Computed values

Experimentally, MgPbF6 (R-3) has a volume of 13.88 Å³/atom (diffraction). DFT-HSE06 predicts that MgPbF₆ (Fm-3m) has a cell volume per atom of 17 Å^3/atom.

DFT (LDA) predicts that YHg₂ (P6/mmm) (remark: without LO-TO splitting) has an ω_max(Γ) of 142 cm-1.

DFT-PBEsol predicts that Ti3Ru4Cu (R-3m) has a minimum optical phonon frequency ω_min at the Γ point (imaginary modes negative) of 131.0 cm-1, an e-ph resistivity at 300 K (I ∥ ab) of 30.45 μΩ cm, a c-axis electron-phonon resistivity at 300 K of 35.95 μΩ cm, a λ of 0.487 and a conduction-electron mean free path at 300 K of 5.310 nm.

rVV10 predicts that Bi3SbSe2Te4 (R3m) (+0.75% uniaxial strain along [1-100]) has a cell volume per atom of 33 Å^3/atom.

DFT-r2SCAN predicts that ordered ScSi₁.₅Ge₀.₅ (R-3m) has a cell volume per atom of 17 Å^3/atom.

r2SCAN+D3(BJ)-ATM gives lanthanum zirconium oxide (La₂Zr₂O₇) (C2/m) a calculated E_gap of 4.6 eV.

DFT (LDA) predicts that Ca₂PtGaO₆ (R-3) (pressurized to 16 GPa) has a D(E) averaged from about 0.2 eV below to about 0.2 eV above EF of 0.476 states/eV per atom.

DFT-PBEsol gives Na₂AuF (R-3m) (remark: without LO-TO splitting) an ω_max(Γ) of 285 cm-1.